Computed values

DFT (PBE) run on CdGeAs2 (space group Amm2), +2% biaxial strain in the (001) plane, other dimensions held finished: density of states within about 0.4 eV of the Fermi level = 0.308 states/eV per atom, energy relative to the unstrained cell = 6.784 meV/atom, mean in-plane stress, positive in tension = 1.929 GPa
revPBE run on 3C-silicon carbide finished: computed smallest direct gap = 4.582 eV [observed: smallest direct gap 6.0 eV (cubic, 300 K)]
DFT (PBEsol) run on NiAg2Al5 (space group Pmm2), +1.2% biaxial strain in the (001) plane finished: lattice constant a = 3.024 Å, lattice constant b = 3.834 Å, lattice constant c = 10.63 Å, density = 5.515 g/cm³, mean distance to the nearest neighbour = 2.565 Å, shortest distance from Ag to its first shell of neighbours = 2.479 Å
MACE-MPA-0+D3(BJ) (machine-learned potential) run on Sc4InN5 (space group Immm), -1.5% biaxial strain in the (001) plane finished: volume = 11.2 Å³ per atom
r2SCAN meta-GGA run on MoO3, sheet finished: lattice constant a = 3.673 Å, height between the outermost atoms = 6.289 Å, shortest distance from O to its first shell of neighbours = 1.670 Å, longest distance from O to its first shell of neighbours = 1.937 Å
PBE+D3(BJ) run on Re2WMoTe8 (space group Pm), at 1.5 GPa finished: lattice constant a = 6.279 Å, lattice constant b = 3.403 Å, lattice constant c = 13.36 Å, density = 9.781 g/cm³, mean distance to the nearest neighbour = 2.691 Å, shortest distance from Te to its first shell of neighbours = 2.651 Å
DFT (PBEsol) run on Ca2PbSnO6 (space group P4/mmm, tetragonal) finished: formation energy = -1.85 eV per atom
HSE06@PBE run on HfSi3O8 (space group C2, monoclinic), under 9 GPa finished: computed smallest direct gap = 6.185 eV
DFT (PBEsol) run on zinc-blende CuCl (space group F-43m) (remark: without LO-TO splitting) finished: highest zone-center phonon frequency = 186 cm⁻¹ [observed: highest zone-centre phonon 166 cm⁻¹ (4.2 K, inelastic neutron scattering)]
PBEsol+D3(BJ) run on BeMg3Hg3Te7 (space group R3m) finished: formation energy = -0.31 eV per atom
r2SCAN meta-GGA run on ordered HTa0.5Nb0.5O3 (space group R-3, rhombohedral) finished: density = 6.920 g/cm³, mean distance to the nearest neighbour = 1.566 Å, lattice constant a = 4.649 Å, lattice constant c = 14.30 Å, mean distance from the H site to its 3 nearest neighbours = 1.459 Å
DFT (PBE) run on GeSi2O6 (space group C2, monoclinic), -1.6% [001] uniaxial strain finished: volume = 13.5 Å³ per atom
DFT (PBE) run on MgCd2S2Se (space group P3m1, trigonal) (remark: without LO-TO splitting) finished: highest zone-center phonon frequency = 345 cm⁻¹
HSE06 hybrid DFT run on aluminum antimonide (space group Cm, monoclinic), starting from the monoclinic Cm structure finished: computed band gap = 0.00 eV [observed: AlSb (zincblende, F-43m): band gap 1.62 eV]
AM05 run on Cu2FeTiSe4 (space group I-42m, tetragonal) finished: density of states within about 0.4 eV of the Fermi level = 0.604 states/eV per atom, largest spin moment on one atom = 3.144 μB
DFT (PBE) run on ordered AgCl0.5Br0.5 (space group R-3m, rhombohedral), +3% biaxial strain in (0001), no Poisson relaxation (remark: without LO-TO splitting) finished: highest zone-center phonon frequency = 134 cm⁻¹